{"formula": "Mn2Pt5Al", "sg": "Pbam", "xc": "r2SCAN", "partial DOS of Mn 3d states at E_F per eV and Mn atom": 0.19, "partial DOS of Pt 5d states at E_F per eV and Pt atom": 0.29, "partial DOS of Al 3p states at E_F per eV and Al atom": 0.22}
{"formula": "ScWRh6", "sg": "P4/mmm", "xc": "r2SCAN", "ε_2^inter(3 eV)": 29, "ε_2^inter(5 eV)": 8.8}
{"formula": "Ca2Pt3GaGe4", "sg": "P-4m2", "xc": "r2SCAN", "principal component of the electric field gradient at the calcium site [×10²¹ V/m²]": 1.27, "Ca quadrupolar asymmetry parameter η_Q": 0.42, "absolute value of the nuclear quadrupole coupling constant of calcium [MHz]": 1.25, "highest Ca NQR frequency [MHz]": 0.263, "principal component of the electric field gradient at the gallium site [×10²¹ V/m²]": -5.32, "Ga quadrupolar asymmetry parameter η_Q": 0.00}
{"formula": "NiRh2Zn3", "sg": "P-3m1", "xc": "r2SCAN", "partial DOS of Ni 3d states at E_F per eV and Ni atom": 0.53, "partial DOS of Rh 4d states at E_F per eV and Rh atom": 0.64, "partial DOS of Zn 3d states at E_F per eV and Zn atom": 0.016}
{"formula": "LaCuGe3", "sg": "Cmmm", "xc": "r2SCAN", "unscreened Drude plasma frequency ħω_p [eV]": 3.97, "smallest eigenvalue of the unscreened plasma frequency tensor [eV]": 2.37, "ħω of the lowest plasmon [eV]": 14.70, "−Re(ε)/Im(ε) at a wavelength of 633 nm": 0.17, "α_s (opaque sample) [%]": 38, "daylight transmittance of a 10 nm film [%]": 26}
{"formula": "NpP2IO8", "sg": "P-1", "xc": "r2SCAN", "magnetic polarization J [T]": 0.038, "spin polarisation at the Fermi level [%]": -18}
{"formula": "BaSr", "sg": "Cmmm", "xc": "r2SCAN", "ε_2^inter(3 eV)": 2.5, "ε_2^inter(5 eV)": 1.4}
{"formula": "beta-Ge3N4", "sg": "P63/m", "xc": "r²SCAN shifted to the HSE06 gap", "static refractive index n(0)": 2.09, "high-frequency dielectric constant": 4.35, "refractive index at 589 nm": 2.13, "static electronic birefringence": 0.026, "double refraction for 589 nm light": 0.026, "Abbe coefficient": 35, "expt.": "Ge3N4 (Fd-3m): refractive index = 2.4 (Brillouin scattering combined with laser ultrasonics)"}